- Mg4FeRh5 (P4/mmm), (101) facet, 9.0 Å film: DFT-PBEsol density of states within about 0.2 eV of the Fermi level 0.720 states/eV per atom, spin polarisation near the Fermi level 9.57 %, largest spin moment on one atom 3.213 μB
- Y2CuNi3Ge4 (P-4m2), Pb_Ge defect (site 2 of 3), 1 in 12: r²SCAN+SOC density of states within about 0.4 eV of the Fermi level 0.433 states/eV per atom
- BeCdZn2S4 (Cm), v_S^0 defect (site 5 of 8), 32-atom cell: DFT-r2SCAN mean outward shift of the defect site's first shell of neighbours -0.260 Å, largest shift of a host atom 0.762 Å
- Nb2W5 (R-3m), (0001) facet, 12.9 Å film: DFT-HSE06 theoretical band gap 0.0 eV
- Sc2CS (P63/mmc), (11-20) facet, 5.1 Å film: DFT-HSE06 theoretical smallest direct gap 1.181 eV
- gamma-Sr2GeSe4: DFT-HSE06 lattice constant a 10.39 Å, lattice constant b 10.70 Å, lattice constant c 7.452 Å [observed: a = 10.284, b = 10.543, c = 7.411 Å (X-ray diffraction, on the paper's own axes)]
- ZrNbFe2Co2 (Imm2): mBEEF (remark: doubtful: it includes the strain energy of another functional's geometry) energy of mixing from ZrNbCo4 and ZrNbFe4 in the F-43m structure -16.99 meV/atom
- Ca2Pt3CuAs4 (P-4m2), v_As^0 defect (site 1 of 3), 30-atom cell: DFT-PBEsol density of states within about 0.4 eV of the Fermi level 0.403 states/eV per atom